Calculated properties

Crystal, Symmetry, Case, Functional, Remark, Result, measured
hexagonal CaZnOS, "P63mc, No. 186", on the r2SCAN structure, r2SCANh, -, "computed smallest direct band-gap energy Eg,dir 4.07 eV", "band gap 4.27 eV (powder, diffuse reflectance)"
hexagonal HoMnO3, "P63cm, No. 185", -, PBE0, -, atomic volume 12.2 A^3/atom, volume 12.43 Å³/atom (diffraction)
spinel-type K2Hg(CN)4, -, -, r2SCANh, -, formation energy from the elements -0.01 eV atom⁻¹, formation enthalpy -32.2 kJ/mol
trigonal Rb2ZrF6, "P-3m1, No. 164", -, r2SCANh, -, formation energy from the elements -3.71 eV atom⁻¹, -
zircon-type YAsO4, I41/amd, -, rVV10, -, lattice constant a 7.119 angstrom; c 6.389 angstrom, "a = 7.039, c = 6.272 Å (chernovite, single crystal)"
cubic NdB6, "Pm-3m, No. 221", -, r²SCAN, -, formation energy from the elements -0.55 eV atom⁻¹, formation enthalpy -327 kJ/mol (at 298 K)
tetragonal ErAu2, "I4/mmm, No. 139", -, LAK, -, lattice constant a 3.760 angstrom; c 9.159 angstrom, "a = 3.665, c = 8.932 Å (CaC2 type)"
bertrandite Be4Si2O7(OH)2, -, -, B3LYP, -, "computed smallest direct band-gap energy Eg,dir 8.06 eV", -
sursassite (Mn2Al3Si3O11(OH)3), -, -, r2SCANh, in its own antiferromagnetic order, net magnetization 0.00 Bohr magnetons per atom, -
wurtzite ZnO, P63mc, -, HSE06+D3, -, elastic constant C33 222 GPa; elastic constant C44 40.8 GPa; elastic constant C66 42.9 GPa, "C33 209.5 GPa (wurtzite, 298 K), C44 42.47 GPa, C66 44.3 GPa (hexagonal, class 6mm)"
orthorhombic YFeO3, "Pnma, No. 62", on the r2SCAN+U structure, HSE, -, computed band gap 3.66 eV, band gap 2.58 eV
double perovskite Ba2MgWO6, Fm-3m, -, HSE06+D3, -, static k value 19.5, "static permittivity 19 (complex perovskite, at microwave frequency)"
CsCl-type NiAl, -, -, PBE0, -, elastic constant C33 249 GPa; elastic constant C44 120 GPa; elastic constant C66 120 GPa, "C44 112 GPa (B2, single crystal, 298 K)"
tetragonal Mn3Ta2O8, "I41/a, No. 88", -, revPBE, in its own antiferromagnetic order, net magnetization 0.00 Bohr magnetons per atom, -
Co4Nb2O9, P-3c1, -, RPBE, -, formation energy from the elements -1.44 eV atom⁻¹, -
scheelite-type HfGeO4, -, -, revTPSS, -, lattice constant a 4.879 angstrom; c 10.515 angstrom, "a = 4.849 Å (scheelite, X-ray diffraction)"